DFT results

Within PW91, TaTi3Si3Ge (No. 6) is found to have a density of states within about 0.2 eV of the Fermi level of 0.592 states/eV per atom. silver mercury iodide (AgHgI2) (No. 156) was studied in r²SCAN, where its volume equals 40.0 Å³ per atom. Within WC, HfSiC2 (No. 156) (-1.5% (0001) biaxial strain) (remark: doubtful) is found to have an electron effective mass of 0.60 electron masses. Within GGA-PBEsol, NiO (nickel oxide) (No. 166) ([0001] axis strained uniaxially by +2.4%) is found to have a volume of 8.8 Å³ per atom. In experiments on unstrained NiO (Fm-3m), the volume is 9.08 Å³/atom (diffraction). Within GGA-PBE, Nb2S2SeTe (No. 156) (remark: doubtful: it includes the strain energy of another functional's geometry) is found to have a formation energy of -0.85 eV per atom. RhPtAl2 (P4/mmm) was studied in GGA-PBE, where its density equals 10.34 g/cm³, its mean distance to the nearest neighbour equals 2.631 Å, its lattice constant a equals 3.120 Å, its lattice constant c equals 5.807 Å and its mean distance from the Pt site to its 8 nearest neighbours equals 2.662 Å. Na2CaOF2 (No. 123) (under uniaxial strain of +1% in the [001] direction, other dimensions fixed) was studied in GGA-PBEsol, where its calculated smallest direct gap equals 2.227 eV. YF3 (yttrium fluoride) (No. 221) was studied in GGA-PBE (remark: doubtful), where its hole mass (harmonic mean over directions) equals 4.603 m_e. MgScSe2I (No. 10) was studied in r²SCAN, where its calculated smallest direct gap equals 1.626 eV. Within GGA-PBEsol, purple plague (AuAl2) (Fm-3m) is found to have a volume of 18.0 Å³ per atom. Experiment gives AuAl2 (Fm-3m) a volume of 18.00 Å³/atom (diffraction). tungsten rhenium telluride (WReTe4) (No. 187) (P = 1.5 GPa) was studied in rev-vdW-DF2, where its change in volume equals -3.880 %. Within GGA-PBE, face-centered cubic rhodium is found to have a bulk modulus of 258 GPa. Measurements on it find a bulk modulus of 282 GPa (fcc).